In the lab, Cu2 S4 Sn1 Tl2 (Ibam) shows a band gap of 1.4 eV (powder). We ran HSE06 on Cu2 S4 Sn1 Tl2 (space group Ibam) and found that its calculated band gap is 1.04 eV.